First-principles data

DFT (LDA) gives Au2Sc in Fd-3m an atomic volume of 18.5 A^3/atom.
PBE0 predicts that Sr4GeBr4 in P-43m has a calculated bandgap of 1.28 eV.
DFT-PBEsol gives TaTiN2 in P4/mmm (under biaxial strain of +1% in the (001) plane) a strain along the (001) plane normal of -0.396 %.
MACE-MPA-0 (machine-learned potential) gives AlAs (uniaxial ε_[111] = -3%, ε⊥ = 0) an energy difference ΔE with respect to the unstrained lattice of 10.14 meV atom⁻¹ and a uniaxial normal stress (compression negative) of -4.669 GPa.
Tersoff (force field) predicts that GeSi3 in P3m1 (+0.8% uniaxial strain along [0001]) (remark: without LO-TO splitting) has a maximum zone-center phonon frequency (no LO-TO splitting) of 515 1/cm. Experimentally, Si0.75Ge0.25 (diamond-type random alloy, Fd-3m) has a highest zone-centre phonon of 502 cm⁻¹ (film, 300 K, Raman scattering).
DFT-PBE predicts that Rb2YTe2F in Cmmm has an orientationally averaged effective hole mass (harmonic average) of 0.551 mₑ.
PET-OMat-S (machine-learned potential) gives In2AuCo in Cmmm a formation energy from the elements of 0.00 eV atom⁻¹.
PBE+D3(BJ) predicts that SnSSe in P3m1 (-1.2% uniaxial strain along [1-100]) has an atomic volume of 23.9 A^3/atom.